First-principles data

r2SCAN predicts that Li4CaP2 in R-3m has a cell volume per atom of 17 Å³ per atom. PBE predicts that CoGeNiO4 in Imma, orthorhombic has a cell volume per atom of 10 Å³ per atom. r2SCAN predicts that O6SrTi2U in C2, monoclinic has a cell volume per atom of 12 Å³ per atom. Experiment gives FeOCl (Pmmn) a volume of 16.47 Å³/atom (diffraction). r²SCAN+rVV10 predicts that FeOCl in Pmmn has a cell volume per atom of 16 Å³ per atom. r²SCAN+rVV10 predicts that Al5Bi2Br5Se8 in P3m1, trigonal has a cell volume per atom of 28 Å³ per atom. r2SCAN predicts that Cu6NaRbS4 in Cm, monoclinic has a cell volume per atom of 17 Å³ per atom. r²SCAN+rVV10 predicts that ClISc in C2/m, monoclinic has a cell volume per atom of 28 Å³ per atom. r²SCAN+rVV10 gives Cd2Se4Th in Cccm, orthorhombic a cell volume per atom of 26 Å³ per atom.